Computed values

Task: estimate the DFT (r2SCAN) result for monoclinic Y2PdSi [P2_1/m].
Answer: volume 22.7 Å³/atom

Task: estimate the DFT (r2SCAN) result for tetragonal Au5SnSb [P4/mmm].
Answer: volume 20.7 Å³/atom

Q: What does r2SCAN+D3(BJ) give for hexagonal Xe [P6_3/mmc] (-1.2% (0001) biaxial strain)?
A: The volume is 60.1 Å³/atom.

Task: estimate the PET-OMat-S (machine-learned potential) result for Ir3Ge7-type Mo3Sb7 (uniaxial strain ε = -1% along [001]).
Answer: volume 22.5 Å³/atom

Q: What does DFT-PBEsol give for tetragonal CoPt2Pd2 [I4/mmm] (5 GPa)?
A: The volume is 13.7 Å³/atom.

Q: What does DFT-PBEsol give for NaSnTe2 [I4/mcm]?
A: The volume is 29.9 Å³/atom.

Task: estimate the rigid-ion Morse (force field) result for Ruddlesden-Popper Sr2TiO4 [I4/mmm] (+0.5% (001) biaxial strain).
Answer: volume 13.9 Å³/atom
When unstrained Sr2TiO4 (I4/mmm) is measured, the volume is 13.58 Å³/atom (diffraction).

Q: What does DFT (r2SCAN) give for XA-type Fe2CoSi (+2% (001) biaxial strain)?
A: The volume is 11.0 Å³/atom.

Task: estimate the DFT-PBEsol result for tetragonal LaAg2GeSb [P4/nmm].
Answer: volume 22.4 Å³/atom

Task: estimate the MACE-MPA-0 (machine-learned potential) result for UGa3 [P4/mmm] (remark: not the ground state).
Answer: volume 19.7 Å³/atom
When UGa3 (Pm-3m) is measured, the volume is 19.16 Å³/atom (diffraction).

Task: estimate the DFT (r2SCAN) result for cubic Cd3PbTe4 [Pm-3m].
Answer: volume 29.8 Å³/atom

Q: What does DFT (r2SCAN) give for monoclinic OsGaO4 [P2_1/c] (+1% (100) biaxial strain)?
A: The volume is 10.6 Å³/atom.